HSE06 predicts that hexagonal BaSi4O9 (space group P-6c2) has a calculated band gap of 6.24 eV. HSE06 gives triclinic CeHf7O16 (space group P1) a calculated band gap of 3.72 eV. DD-r²SCANH with spin-orbit coupling gives tetragonal RbLiZnTe2 (space group I-4m2) a calculated band gap of 2.82 eV. evGW0 predicts that rhombohedral GaAlAsP (space group R3m) has a calculated band gap of 2.45 eV. HSE06 gives monoclinic Na2InTi(PO4)3 (space group Cc) a calculated band gap of 4.14 eV. r²SCAN+rVV10 predicts that monoclinic La2ZnPtO6 (space group P2_1/c) has a calculated band gap of 2.14 eV. an optimally tuned hybrid with spin-orbit coupling gives wurtsalt ZnZrN2 (space group P3m1) a calculated band gap of 3.13 eV. HSE06 predicts that MgCd7Te8 (space group F-43m) has a calculated band gap of 1.76 eV. As measured, CdSnP2 (I-42d) has a band gap of 1.17 eV. HSE06 predicts that chalcopyrite CdSnP2 (space group I-42d) has a calculated band gap of 1.15 eV. HSE06 predicts that tetragonal AgIn3As2Te2 (space group P-4m2) has a calculated band gap of 0.38 eV. HSE06+D3 gives tetragonal In2SnTe (space group I-42d) a calculated band gap of 0.54 eV. HSE06 gives orthorhombic TeF4 (space group P2_12_12_1) a calculated band gap of 5.87 eV. r²SCAN+rVV10 predicts that cubic MgHg3Se4 (space group P-43m) has a calculated band gap of 0.29 eV. HSE06 predicts that monoclinic Ca2Pd3O8 (space group C2/m) has a calculated band gap of 2.85 eV. HSE06 gives trigonal TmAgTe2 (space group P3m1) (remark: 4f levels left out) a calculated band gap of 1.79 eV. HSE06 gives CaCd2O3 (space group Immm) a calculated band gap of 2.11 eV. HSE06 predicts that RbSeO2F (space group P21/m) has a calculated band gap of 4.86 eV. HSE06 predicts that monoclinic InAsTe3 (space group P2_1/m) has a calculated band gap of 0.00 eV. an optimally tuned hybrid with spin-orbit coupling predicts that NaInNb(PO4)3 (space group R3c) has a calculated band gap of 5.72 eV. As measured, SiSe2 (phase not stated) has a band gap of 2.4 eV. r²SCAN+rVV10 predicts that orthorhombic SiSe2 has a calculated band gap of 2.01 eV. r²SCANh predicts that orthorhombic PbTi2O6 (space group Pbcn) has a calculated band gap of 3.17 eV. HSE06 gives PbTi3O7 (space group P21/m) a calculated band gap of 3.31 eV. DD-RSH-CAM with spin-orbit coupling predicts that orthorhombic K2NaAlAs2 (space group Ibam) has a calculated band gap of 2.29 eV. HSE06 gives triclinic KEuMo2O8 (space group P-1) a calculated band gap of 2.95 eV. HSE06 predicts that monoclinic K3BAs2 (space group C2/c) has a calculated band gap of 2.03 eV. HSE06 predicts that rhombohedral Pr3ScO6 (space group R-3) (remark: 4f levels left out) has a calculated band gap of 5.71 eV. HSE06 predicts that Li5BiO5 (space group C2/m) has a calculated band gap of 3.04 eV. HSE06 with spin-orbit coupling gives monoclinic BiInS2 (space group P2_1/m) a calculated band gap of 0.00 eV. As measured, Bi2Mo3O12 (P21/c) has a band gap of 2.88 eV. HSE06 gives α-Bi2Mo3O12 a calculated band gap of 3.99 eV. HSE06 predicts that orthorhombic Ta3O2 (space group Aem2) has a calculated band gap of 0.00 eV. HSE06 predicts that tetragonal Li2GaAlTe4 (space group I-4) has a calculated band gap of 2.51 eV. HSE06 predicts that orthorhombic NaLaSiO4 (space group Pnma) has a calculated band gap of 6.06 eV.